Simulation summary

r2SCAN predicts that Pd2H3 in Fdd2 has a volume of 8 Å³/atom.
r²SCAN+rVV10 gives the (100) surface plane of OF2 (oxygen difluoride) in Imm2 an ionization energy of 8.1 eV.
vdW-DF3-opt2 predicts that LiBC (lithium borocarbide) in R3m has a formation energy of -0.4 eV/atom.
r2SCAN predicts that Sr4Al7Si16 in P-43n has a shear modulus of 39 GPa and a Young's modulus of 100 GPa.
Boltzmann equation in r²SCAN gives Zn2SiS2 in Imm2 (temperature: 300, grain: 20) a mean lattice thermal conductivity at 300 K by the Boltzmann equation in r2SCAN of 12.70 W/(m K), a lattice thermal conductivity in its worst direction at 300 K by the Boltzmann equation in r2SCAN of 11.32 W/(m K), a ratio of the best direction's lattice thermal conductivity to the worst's at 300 K by the Boltzmann equation in r2SCAN of 1.24, a mean width of the phonons, as a share of their frequency, at 300 K by the Boltzmann equation in r2SCAN of 1.59 %, a share of the lattice thermal conductivity that is tunnelling between modes at 300 K by the Boltzmann equation in r2SCAN of 1.32 % and a mean lattice thermal conductivity in r2SCAN at 300 K in grains of 20 nm of 2.4 W/(m K).
HSE06 predicts that Hg2MoO4 (mercurous molybdate) in P2_1/c has a calculated least direct gap of 3.54 eV, a calculated band gap with spin-orbit coupling of 3.47 eV, a density of 6.77 g/cm³ and an energy above competing phases of -53 meV/atom.
r2SCAN gives AgInS2 (silver indium sulfide) in R3m a shear modulus of 18 GPa and a Young's modulus of 49 GPa.
r²SCAN+DMFT at 600 K with a fixed double counting predicts that LaCoSn in P4/nmm (double counting: fixed, bands: r2scan, kelvin: 600) has a resistivity's change with a tenth of the assumed scattering rate of 44 % and a paramagnet's electronic thermal conductivity at 600 K by DMFT of 7.5 W/(m K).
r2SCAN predicts that TlIn in I4_1md has a density of 9.21 g/cm³, an energy above competing phases of 50 meV/atom, a cohesive energy of 2.20 eV/atom and a states at Fermi level of 0.45 per eV per atom.
r2SCAN gives LiWOsGa in F-43m a shear modulus of 97 GPa and a Young's modulus of 254 GPa.
r²SCAN+rVV10 predicts that GeS2 (germanium disulfide) in Pbam has a formation energy of -0.4 eV/atom. In the lab, GeS2 (phase not stated) shows a formation enthalpy of -0.4332 eV/atom (298 K).
r2SCAN predicts that the (110) chalcopyrite beryllium silicon nitride surface has a surface energy of 2.7 J/m2.
r2SCAN gives LiPt2 in R-3m a density of 15.24 g/cm³, an energy above competing phases of 143 meV/atom, a cohesive energy of 4.70 eV/atom and a states at Fermi level of 0.46 per eV per atom.
r2SCAN predicts that FePd3 in R-3m has a volume of 14 Å³/atom.
r²SCAN+rVV10 predicts that K3Nd4InTe8 in R-3m has a density of 5.21 g/cm³ and an energy above competing phases of 12 meV/atom.
DD-r²SCANH with spin-orbit coupling predicts that Ti3Sn7O20 in Cmmm has an excess of the least direct gap over the band gap by DD-r2SCANH of 0.00 eV.
r2SCAN gives the (320) ordered Mg0.5Zn0.5O surface in Pna2_1 a surface energy of 1.4 J/m2.
HSE06 predicts that In3GaP4 in Pmn21 has a volume of 24 Å³/atom.
DD-r²SCANH gives LiVO3 (lithium metavanadate) in P2_1/c a calculated band gap of 5.9 eV. In the lab, LiVO3 (C2/c) shows a band gap of 3.1 eV (powder, 295 K, diffuse reflectance).
r²SCAN, on the structure from HSE06 gives CsTl4InAl4Ge5O20 in P-4 an electronic permittivity in r2SCAN of 2.84.
r2SCAN gives LiCd2 in Immm a ratio of the second-greatest to the greatest of the three principal plasma energies of 0.98, a share of sunlight that a flat surface absorbs of 25 %, a transmittance of daylight through a film 10 nm thick of 22 %, a plasmonic quality −ε1/ε2 at 633 nm of 0.72, a reflectance at 633 nm of 69 % and a contrast of the reflectance between polarisations at 633 nm of 19 points.
strained cells' stresses (r²SCAN+rVV10) gives ordered Mg0.375Cd0.625Se2 in P1 (temperature: 600, bands: hse06, carriers: holes, doping: 19) a longitudinal modulus, as AMSET was given it of 95 GPa.
r2SCAN gives Ti5Re8Cu in P4/mmm a net magnetic moment of 0.0 μB/atom.
r2SCAN predicts that the (13-2) MnFe6Co2 surface in C2/m has a surface energy of 2.6 J/m2.
HSE06 with spin-orbit coupling gives NaAg3Zn2Si2Se8 in P-4 (donors: 10, acceptors: 10, bias: 0.3) a calculated excess of its least direct gap over that gap of 0.01 eV and a density-of-states mass of the n side's electrons of 0.20 mₑ.
HSE06 with spin-orbit coupling predicts that Ge2As2Te5 in P-3m1 has a spin splitting at the conduction edge in HSE06 of 0.000 meV, a band gap with spin-orbit coupling in HSE06 of 0.23 eV, a spin splitting at the valence edge in HSE06 of 0.000 meV, a linear coefficient of the valence edge's spin splitting in HSE06 of 0.00 eV Å, a linear coefficient of the conduction edge's spin splitting in HSE06 of 0.00 eV Å and an excess of the least direct gap over the band gap with spin-orbit coupling in HSE06 of 0.02 eV.
r2SCAN predicts that the (001) TaMo surface in Imma has a surface energy of 2.9 J/m2.
an independent-particle absorption spectrum (r²SCAN, shifted to HSE06's gap) gives Hg2AsO3 in P-31m a calculated height of the onset of absorption above the band gap of 0.55 eV and a birefringence at 589 nm of 2.045.
Boltzmann equation in PET-MAD, on a structure that the potential relaxed and DFT didn't gives Ca7Pb6La2Ge6Si3O34 in P-6 (temperature: 300) a mean width of the phonons, as a share of their frequency, at 300 K by the Boltzmann equation in a learned potential of 8.47 %.
r²SCAN+U gives Ba4Cu2Sc2O9 in Fmmm a shear modulus of 47 GPa and a Young's modulus of 122 GPa.
Boltzmann equation in PET-MAD, on a structure that the potential relaxed and DFT didn't gives CdAlSbTe in R3m (temperature: 300) a mean lattice thermal conductivity at 300 K by the Boltzmann equation in a learned potential of 8.05 W/(m K), a lattice thermal conductivity in its best direction at 300 K by the Boltzmann equation in a learned potential of 8.79 W/(m K), a lattice thermal conductivity in its worst direction at 300 K by the Boltzmann equation in a learned potential of 6.59 W/(m K), a ratio of the best direction's lattice thermal conductivity to the worst's at 300 K by the Boltzmann equation in a learned potential of 1.33, a mean lattice thermal conductivity with one isotope of each element at 300 K by the Boltzmann equation in a learned potential of 8.21 W/(m K) and a mean width of the phonons, as a share of their frequency, at 300 K by the Boltzmann equation in a learned potential of 0.91 %.
r²SCAN+U predicts that BaNiO3 (barium nickelate) in P6_3cm (temperature: 300) has a lattice thermal conductivity in its best direction at 300 K by the Boltzmann equation in r2SCAN+U of 39.52 W/(m K), a mean lattice thermal conductivity with one isotope of each element at 300 K by the Boltzmann equation in r2SCAN+U of 16.08 W/(m K), a share of the heat-carrying phonons' scattering that is by four-phonon collisions at 300 K by the Boltzmann equation in r2SCAN+U of 11.7 %, a free path beyond which half of the heat is carried at 300 K by the Boltzmann equation in r2SCAN+U of 21.5 nm, a lattice thermal conductivity along a at 300 K by the Boltzmann equation in r2SCAN+U of 2.66 W/(m K) and a lattice thermal conductivity along b at 300 K by the Boltzmann equation in r2SCAN+U of 2.66 W/(m K).